Calculated properties

As measured, BiTaO4 (Pnna) has a volume of 13.72 Å³/atom (diffraction).
Q: What does MACE-MPA-0+D3(BJ) (machine-learned potential) give for BiTaO4 [Cmmm]?
A: The volume is 14 Å³/atom.

Task: estimate the DFT-PBEsol result for tetragonal LiSbSe2 [#141] (-0.75% biaxial strain parallel to (100)).
Answer: volume 22 Å³/atom

Q: What does DFT-PBEsol give for tetragonal MnFe [#129] (-1.5% biaxial strain parallel to (001))?
A: The volume is 11 Å³/atom.

Task: estimate the rVV10 result for trigonal B2NP [#156].
Answer: volume 9 Å³/atom

Q: What does DFT-r2SCAN give for orthorhombic LaHfNO2 [#74]?
A: The volume is 14 Å³/atom.

Task: estimate the PET-OMAD-S (machine-learned potential) result for rhombohedral Hf3Zr2N5 [#166] (pressure: 4 GPa).
Answer: volume 11 Å³/atom

Q: What does DFT-PBE give for rhombohedral Mg3ZnO4 [#166] (uniaxially strained by -1% along [11-20])?
A: The volume is 10 Å³/atom.

Q: What does DFT-PBE give for monoclinic FeNiSi2 [#4] (uniaxially strained by +2% along [100])?
A: The volume is 11 Å³/atom.

When Ag (Fm-3m) is measured, the volume is 17.06 Å³/atom (diffraction).
Task: estimate the SevenNet-0 (machine-learned potential) result for 3C-silver.
Answer: volume 18 Å³/atom

Q: What does SevenNet-l3i5 (machine-learned potential) give for tetragonal YSc2InN4 [#119] (+1.5% biaxial strain parallel to (001))?
A: The volume is 13 Å³/atom.

Task: estimate the PBE+D3(BJ) result for In7P5As2 [R3m].
Answer: volume 27 Å³/atom

Q: What does DFT-PBEsol give for trigonal Au4CuAgSn6 [#156]?
A: The volume is 22 Å³/atom.

In experiments on unstrained Na2SO4 (Fddd), the volume is 12.67 Å³/atom (diffraction).
Q: What does MACE-MPA-0+D3(BJ) (machine-learned potential) give for thenardite (sodium sulphate) (+1.5% biaxial strain parallel to (001))?
A: The volume is 13 Å³/atom.

Q: What does rev-vdW-DF2 give for Mo3SnS8 [Imm2]?
A: The volume is 19 Å³/atom.

Q: What does PET-MAD-S 1.6 (machine-learned potential) give for VMoS5 [I4mm]?
A: The volume is 30 Å³/atom.

Q: What does DFT-PBEsol give for monoclinic VW2CN2 [#8] (+1.5% biaxial strain parallel to (010))?
A: The volume is 10 Å³/atom.